First-principles data

| Compound | Symmetry | Functional | Result | expt. |
|---|---|---|---|---|
| rhombohedral MnZr₄(PO₄)₆ | R-3, rhombohedral | r²SCAN+U | occupation n_3d per Mn atom 5.1; band center ε_3d − E_VBM of occupied Mn states -2.01 eV; occupation n_4d per Zr atom 1.7; band center ε_4d − E_VBM of occupied Zr states -3.95 eV; occupation n_3p per P atom 1.0; band center ε_3p − E_VBM of occupied P states -5.09 eV | - |
| cubic Ba₂PtCmO₆ | Fm-3m, cubic | r2SCAN meta-GGA | size of the spin moment μ_S per curium atom with spin-orbit interaction included 5.67 μ_B; net spin moment with SOC 5.92 μB per formula unit | - |
| CaY3In2 | Pmma | r2SCAN meta-GGA | volume per atom 28.8 Å3/atom | - |
| tetragonal UPd₅Al₂ | I4/mmm, tetragonal | r2SCAN meta-GGA | heat of formation -0.79 eV per atom | - |
| rhombohedral Mg₃Cu₂Zn₇ | R-3m, rhombohedral | r2SCAN meta-GGA | average Bader charge of Mg 1.56 e; average Bader charge of Cu -0.52 e; average Bader charge of Zn -0.52 e | - |
| monoclinic NaP₂ | C2/m, monoclinic | r2SCAN meta-GGA | electron DOS effective mass 0.72 m0; effective DOS N_c (T = 300 K) 1.5e+19 cm^-3; energy distance from the lowest conduction band to the next 0.54 eV; m_h 0.61 m0; valence band DOS mass 0.92 m0; effective density of states in the valence band at 300 K 2.2e+19 cm^-3 | - |
| trigonal Cd₂Ru(CN)₆ | P-31m, trigonal | r2SCAN meta-GGA | electron DOS effective mass 0.81 m0; effective DOS N_c (T = 300 K) 1.8e+19 cm^-3; energy distance from the lowest conduction band to the next 1.65 eV; m_h 1.8 m0; valence band DOS mass 3.8 m0; effective density of states in the valence band at 300 K 1.9e+20 cm^-3 | - |
| monoclinic Sr₄RhBi | C2/c, monoclinic | r2SCAN meta-GGA | logarithmic derivative of the magnetic moment with respect to volume -0.28; bulk modulus B 22.1 GPa | - |
| triclinic C₁₄H₁₃Cl₂NO₄ | P-1, triclinic | r²SCAN+rVV10 | occupation n_2p per N atom 3.8; band center ε_2p − E_VBM of occupied N states -3.98 eV; occupation n_3p per Cl atom 5.1; band center ε_3p − E_VBM of occupied Cl states -2.84 eV | - |
| hexagonal NbTe₂ | P6₃/mmc, hexagonal | HSE06 hybrid DFT | maximum absolute site-projected moment within Nb spheres 0.63 μ_B | - |
| orthorhombic MoRu | Cmmm, orthorhombic | r2SCAN meta-GGA | average Bader charge of Mo 0.66 e; average Bader charge of Ru -0.66 e | - |
| cubic K₂NaCo(NO₂)₆ | Fm-3, cubic | r²SCAN+U | effective mass of electrons 3.50 m0 | - |
| Mn2(PO4)(P2O7) | P-1 | r²SCAN+U | net spin moment 0.44 Bohr magnetons per atom | - |
| tetragonal YNi₂Ga₂ | P4/nmm, tetragonal | r2SCAN meta-GGA | occupation n_4p per Ga atom 2.4; centroid of the occupied Ga 4p PDOS (E_F = 0) -2.95 eV | - |
| orthorhombic PdInGa | Pnma, orthorhombic | r2SCAN meta-GGA | imaginary part of the dielectric constant due to interband transitions at 0.5 eV 132; imaginary part of the dielectric constant due to interband transitions at 0.75 eV 78; imaginary part of the dielectric constant due to interband transitions at 1 eV 45; imaginary part of the dielectric constant due to interband transitions at 1.25 eV 30; imaginary part of the dielectric constant due to interband transitions at 1.5 eV 21; imaginary part of the dielectric constant due to interband transitions at 2 eV 16 | - |
| orthorhombic Sc₄RhPd₂ | Cmmm, orthorhombic | r2SCAN meta-GGA | imaginary part of the dielectric constant due to interband transitions at 0.5 eV 36; imaginary part of the dielectric constant due to interband transitions at 0.75 eV 41; imaginary part of the dielectric constant due to interband transitions at 1 eV 41; imaginary part of the dielectric constant due to interband transitions at 1.25 eV 24; imaginary part of the dielectric constant due to interband transitions at 1.5 eV 20; imaginary part of the dielectric constant due to interband transitions at 2 eV 12 | - |
| monoclinic NaGaWO₅ | C2/c, monoclinic | r2SCAN meta-GGA | electron DOS effective mass 1.1 m0; effective DOS N_c (T = 300 K) 2.9e+19 cm^-3; energy distance from the lowest conduction band to the next 0.19 eV; m_h 4.0 m0; valence band DOS mass 4.5 m0; effective density of states in the valence band at 300 K 2.4e+20 cm^-3 | - |
| MnPt2Zn8 | Immm | r2SCAN meta-GGA | volume per atom 14.5 Å3/atom | - |
| hexagonal Co₆CuP₄ | P-6m2, hexagonal | r2SCAN meta-GGA | bulk modulus K 227 GPa | - |
| tetragonal LaPdBN | P4/nmm, tetragonal | r2SCAN meta-GGA | optical absorption per unit volume of a small spherical particle in water between 400 and 700 nm 22 μm²/μm³; optical absorption per unit volume of a small spherical particle in water between 700 and 1350 nm 13 μm²/μm³ | - |
| LiBaBiCl6 | P312 | r²SCAN+rVV10 | Li–Cl nearest-neighbor distance 2.57 Å; Bi–Cl nearest-neighbor distance 2.71 Å; Ba–Cl nearest-neighbor distance 3.07 Å | - |
| trigonal TlZnRuCl₆ | P312, trigonal | r²SCAN+rVV10 | VB1–VB2 splitting in the spin channel of the VBM 0.03 eV | - |
| orthorhombic YAg₆Sn₆ | Immm, orthorhombic | r2SCAN meta-GGA | Y 4d contribution to N(E_F) in states per eV per Y atom 0.58; Ag 4d contribution to N(E_F) in states per eV per Ag atom 0.049; Sn 5s contribution to N(E_F) in states per eV per Sn atom 0.074; Sn 5p contribution to N(E_F) in states per eV per Sn atom 0.34 | - |
| tetragonal HfPd₅Al₄ | P4/mmm, tetragonal | r2SCAN meta-GGA | ħω_p 6.13 eV; rms electron group velocity at E_F 7.17 ×10⁵ m/s; ρ_0λ product 10.1 ×10⁻¹⁶ Ω m²; smallest intraband plasma frequency 4.17 eV; maximum Drude plasma frequency 6.90 eV; ρλ product along the best axis 7.90 ×10⁻¹⁶ Ω m² | - |
| monoclinic PdAuGa₂ | P2₁/m, monoclinic | r2SCAN meta-GGA | volume per atom 16.0 Å3/atom | - |
| C18H15ISn | P-1 | r²SCAN+rVV10 | volume per atom 11.5 Å3/atom | - |
| tetragonal La₃Ru₂Ag | P4/mmm, tetragonal | r2SCAN meta-GGA | occupation n_5d per La atom 2.2; centroid of the occupied La 5d PDOS (E_F = 0) -2.07 eV; occupation n_4f per La atom 0.2; centroid of the occupied La 4f PDOS (E_F = 0) -1.51 eV; occupation n_4d per Ru atom 7.4; centroid of the occupied Ru 4d PDOS (E_F = 0) -1.70 eV | - |
| tetragonal Sr₂Rh₄Sn₃Sb | P-4m2, tetragonal | r2SCAN meta-GGA | DOS at the Fermi level (SOC included) 0.50 per eV per atom | - |
| monoclinic Tl₂Cr₂VSe₆ | C2/m, monoclinic | r2SCAN meta-GGA | centroid of the occupied V 3d PDOS (E_F = 0) -1.78 eV; occupation n_4p per Se atom 4.6; centroid of the occupied Se 4p PDOS (E_F = 0) -2.76 eV | - |
| SrPuIrO6 | P-31c | r²SCAN+U | Ir–O nearest-neighbor distance 1.96 Å; Pu–O nearest-neighbor distance 2.15 Å; Sr–O nearest-neighbor distance 2.53 Å | - |
| hexagonal HfN | P6₃/mmc, hexagonal | r2SCAN meta-GGA | heat of formation -1.92 eV per atom | HfN (Fm-3m): formation enthalpy = -369.3 kJ/mol (298 K) |
| NiGa2S4 | C2 | HSE06 hybrid DFT | theoretical VBM–CBM gap 2.03 eV | NiGa2S4 (trigonal layered, P-3m1): optical gap = 1.5 eV (single crystal, reflectance with Kramers-Kronig analysis) |